First-principles data

DFT-PBE gives anatase-type SnO2 (space group I41/amd) (on the lattice of ZrO2) an orientationally averaged effective hole mass (harmonic average) of 5.260 m0.

DFT-PBE predicts that LaYTaNbO8 (space group P2) (biaxially strained by -0.75% in the (001) plane) has an average electron effective mass of 2.26 m0.

PBE+U gives Fe2V4O13 (space group Fmmm) a maximum spin magnetic moment on a single atom of 4.090 μ_B.

PET-MAD-S 1.6 (machine-learned potential) predicts that MoSn2 (space group P6222) (remark: without LO-TO splitting) has a highest-frequency Γ mode without LO–TO splitting of 217 1/cm.

DFT-PBEsol gives Sr2MnO4 (space group I4/mmm) (-2% [110] uniaxial strain) an average volume per atom of 12.4 Å3/atom. Experiment gives unstrained Sr2MnO4 (I4/mmm) a volume of 12.80 Å³/atom (diffraction).

PBE+D3(BJ) gives Ti3S4Te2 (space group P-3m1) a formation enthalpy of -1.17 eV/atom.

PBE+rVV10L gives TlSrHg2 (space group Fm-3m) (on the lattice of NaSrHg2) a mean density of states in a window of roughly ±0.2 eV centred on E_F of 0.561 states/eV per atom and a mean Fermi velocity ⟨v_F⟩ of 8.254 10⁵ m/s.

HSEsol+SOC predicts that CaCdO2 (space group P4/mmm) has a calculated band gap E_g of 1.72 eV. As measured, Cd0.5Ca0.5O (alloy, Fm-3m) has an optical gap of 2.83 eV.

DFT-PBE gives Cd2AsI (space group R-3m) an average volume per atom of 27.8 Å3/atom.

SevenNet-0 (machine-learned potential) predicts that PtPd3CuAl3 (space group P4mm) (biaxially strained by -3.6% in the (100) plane) has a strain energy of 7.052 meV per atom and an average in-plane stress (tensile positive) of -2.481 GPa.

DFT-PBEsol gives IrCo2 (space group P-3m1) (uniaxial [0001] strain of +2.4%, laterally clamped) (remark: not the ground state) a mean nearest-neighbour distance of 2.500 angstrom, a shortest bond length from Ir to its first coordination sphere of 2.596 angstrom and a maximum first-shell bond length around iridium of 2.637 angstrom.

DFT-r2SCAN predicts that IrPd2NiSi4 (space group Pm) has a mean density of states in a window of roughly ±0.4 eV centred on E_F of 0.248 states/eV per atom.

SCAN predicts that Al2SeS (space group Pmn21) (+0.5% [001] uniaxial strain) has a calculated band gap E_g of 2.03 eV.

PBE+D3(BJ) gives SnMgO2 (space group P21/m) (biaxially strained by -1.5% in the (001) plane) a calculated E_g (direct) of 2.225 eV.

GFN1-xTB (tight binding) gives CuPt-ordered GaAlAs2 (remark: without LO-TO splitting) a highest-frequency Γ mode without LO–TO splitting of 323 1/cm.

DFT-PBE gives NiAgCo2 (space group P4/mmm) a formation enthalpy of 0.33 eV/atom.

DFT-PBEsol predicts that CsCl-type RhAl (under 5 GPa pressure) has a unit-cell edge length a of 2.950 angstrom, a density ρ of 8.400 g cm⁻³, a mean nearest-neighbour distance of 2.555 angstrom, a shortest bond length from Rh to its first coordination sphere of 2.555 angstrom, a maximum first-shell bond length around rhodium of 2.555 angstrom and a (V − V_0)/V_0 of -2.204 %. Experiment gives RhAl (CsCl type, Pm-3m) at ambient pressure a = 2.99 Å. Experiment gives RhAl (Pm-3m) at ambient pressure a density of 8.1 g/cm³ (X-ray).

GFN1-xTB (tight binding) predicts that InGaAlAs3 (space group Pmm2) has a total energy with respect to the Cm configuration with 71% unlike-atom pairs of 2.995 meV per atom.

LAK predicts that AgAlO2 (space group Pna21) (+2.4% biaxial (010) strain at constant perpendicular cell length) has a calculated E_g (direct) of 1.624 eV.

DFT-PBEsol gives Pt3PdGeSi3 (space group Pm) (-2.4% [010] uniaxial strain) a calculated band gap E_g of 0.00 eV.

PBE+D3(BJ) gives AgAsBr4 (space group C2/m) a bulk elastic modulus of 17 GPa.

DFT-PBEsol predicts that MgCd2ZnO4 (space group R3m) has an elastic stiffness c33 of 210.3 GPa, an elastic stiffness c44 of 19.76 GPa, a Poisson's ratio (Hill) of 0.392, a speed of sound (longitudinal, polycrystalline) of 5.118 km/s, a transverse elastic wave velocity in the polycrystal of 2.153 km/s and a θ_D^el of 301.2 K.

PBE+D3 predicts that MgCd3Te4 (space group P3m1) has a calculated band gap E_g of 1.18 eV.

HSE06@PBE gives WMoSSe3 (space group P3m1) a calculated E_g (direct) of 1.811 eV.

Stillinger-Weber (force field) gives Zn2STe (space group P3m1) (biaxially strained by -0.75% in the (11-20) plane) an average volume per atom of 24.1 Å3/atom.

DFT-PBE predicts that Ta2SnTiO8 (space group I-42m) has an average volume per atom of 11.9 Å3/atom.

PET-MAD-S 1.6 (machine-learned potential) gives Sc2GaN3 (space group P3m1) an average volume per atom of 13.3 Å3/atom.

DFT-PBEsol predicts that ZnAl (space group Fd-3m) has a formation enthalpy of 0.15 eV/atom.

DFT-r2SCAN gives SnGe2S3 (space group Cm) a calculated band gap E_g of 1.04 eV.

MACE-MPA-0 (machine-learned potential) predicts that NbSiO4 (space group P2) has a lowest zone-center optical phonon frequency (negative if imaginary) of -48.57 1/cm.

DFT-PBE predicts that VSiC2 (space group P3m1) has a bulk elastic modulus of 206 GPa.

SevenNet-l3i5 (machine-learned potential) predicts that InVC2 (space group P3m1) (P3m1 ordering, 10% unlike pairs) (remark: doubtful: a label or description may not fit the structure that was computed) has a total energy with respect to the P3m1 configuration with 20% unlike-atom pairs of 31.40 meV per atom.